Calculated properties

Formula; Symmetry; Case; experimental value; Functional; Remark; Result
ZnHg₂MgTe₄; Pmm2; -3% strain along [001], no Poisson relaxation; -; HSE06; -; "calculated Eg (direct) 1.254 eV; direction-averaged hole mass mh (harmonic mean) 0.204 m0; strain energy Es 5.208 meV per atom; uniaxial stress (tension positive) -1.684 GPa"
Bi₄PtNi₃Ti₃; Cm; -; -; HSE06; -; calculated Eg (direct) 1.086 eV
FeMg₂H₆; Fm-3m; [110], [001] shear strain component = +4.5%; -; PBE0; -; calculated Eg (direct) 4.641 eV
Ge7S2SeTe4; R3m; +1.6% biaxial strain in the (0001) plane; -; vdW-DF-C09; -; calculated Eg (direct) 0.696 eV
GaInAg₂S₄; I-42m; -; -; GW (G0W0@r²SCAN); -; calculated Eg (direct) 1.473 eV
Pb₂BaCs₂Te₄; C2/m; [001], [010] shear strain component = +3.6%; -; GW (G0W0@HSE06); -; calculated Eg (direct) 1.699 eV
La₃AsS₃; P2₁/m; -1.6% strain applied along the [001] axis; -; HSE06; -; "calculated Eg (direct) 0.766 eV; strain energy Es 1.812 meV per atom; uniaxial stress (tension positive) -1.256 GPa"
Sn2SeTe; -; sheet, +2.4% biaxial strain in its plane; -; r²SCAN-L; -; calculated Eg (direct) 0.979 eV
MgAs₄O₈; P-1; -; -; r²SCAN; -; calculated Eg (direct) 1.996 eV
SnHgCu₂S₃Se; Cm; -; -; r²SCAN0; -; calculated Eg (direct) 1.405 eV
SeF₆; Im-3m; under 6 GPa; -; rev-vdW-DF2; -; calculated Eg (direct) 3.651 eV
Bi₂S₃; P31c; (0001) plane strained biaxially by +0.8%; Bi2S3 (Pnma): smallest direct gap 1.7 eV (electrodeposited film); MN12-SX; -; calculated Eg (direct) 1.883 eV
Ga₂Si₂O₇; C2/m; -1.2% strain applied along the [001] axis; -; RS-DDH; -; calculated Eg (direct) 6.799 eV
Li2AgF3; P-3m1; at 3 GPa; -; LAK; doubtful: the cell isn't fully relaxed; calculated Eg (direct) 3.074 eV
ordered Mg₀.₅Hg₀.₅Te; Pmn2₁; +0.75% strain applied along the [010] axis; -; PBEsol; -; calculated Eg (direct) 0.631 eV
ZnP₂; Pna2₁; under 10 GPa; ZnP2 (P43212) at ambient pressure: smallest direct gap 2.46 eV (at an unstated temperature); LAK; -; calculated Eg (direct) 2.303 eV
PbH₃BrClF; Pnma; fixed SnH₃BrClF cell; -; rVV10; -; calculated Eg (direct) 2.324 eV
Sb4S2Se3Te; Pm; on the lattice of In4S2Se3Te; -; HSE06+D3(BJ); -; "calculated Eg (direct) 0.390 eV; median energy of optical transitions 2.307 eV"
La2PbTiO6; R3; -; -; r²SCANh; -; "calculated Eg (direct) 3.689 eV; median energy of optical transitions 7.705 eV"
PoBiBr; P3m1; -; -; CAM-B3LYP; -; calculated Eg (direct) 3.270 eV
AsS; C2/c; -; -; PBEsol+D3(BJ); -; calculated Eg (direct) 1.795 eV
CuAg5As2S8; C2; -; -; r²SCANh; -; calculated Eg (direct) 1.406 eV
ZnMg₂Se₂Te; Cmc2₁; -; -; WC; -; calculated Eg (direct) 2.158 eV
C5H16N2O10P2; P-1; at 0.5 GPa; -; DD-PBE0; -; calculated Eg (direct) 7.591 eV